| Formula | Space group | System | Method | Remark | Result | measured |
|---|---|---|---|---|---|---|
| intermetallic VCr3 | Immm, no. 71 | - | HSE06 | - | transverse speed of sound in a polycrystal 3.843 km/s; elastic Debye temperature 568.0 K | - |
| cesium potassium selenide (CsKSe) | F-43m, no. 216 | - | MACE-MPA-0+D3(BJ) (machine-learned potential) | - | shear modulus (Hill average) 5.85 GPa; Young's modulus (Hill average) 15.05 GPa; elastic constant C11 24.37 GPa; elastic constant C12 5.40 GPa; elastic constant C44 4.19 GPa; Poisson's ratio (Hill average) 0.286 | - |
| cubic indium mononitride | - | - | PBEsol | - | volume 15.5 Å³/atom | InN (P63mc): volume = 15.39 Å³/atom (diffraction) |
| rubidium indium oxide (RbInO2) | R-3m, no. 166 | - | LDA | doubtful: it includes the strain energy of another functional's geometry | formation energy -1.81 eV/atom | - |
| barium strontium zinc fluoride (BaSrZnF6) | Imm2, no. 44 | - | PBEsol | without LO-TO splitting | highest zone-center phonon 383 cm-1 | - |
| barium manganese lead germanide (Ba2Mn4PbGe3) | Amm2, no. 38 | - | PBEsol | - | lattice constant a 5.870 Å; lattice constant b 5.857 Å; density 7.197 g/cm³; mean distance to the nearest neighbour 2.622 Å | - |
| calcium magnesium sulfide (Ca2MgS3) | P-3m1, no. 164 | - | HSE06+BSE | - | refractive index at 589 nm with excitons 2.415 | - |
| ordered Zn2AsI0.5Br0.5 | I-4, no. 82 | biaxial ε∥ = +0.8%, (100) plane | LDA | - | volume 25.0 Å³/atom | - |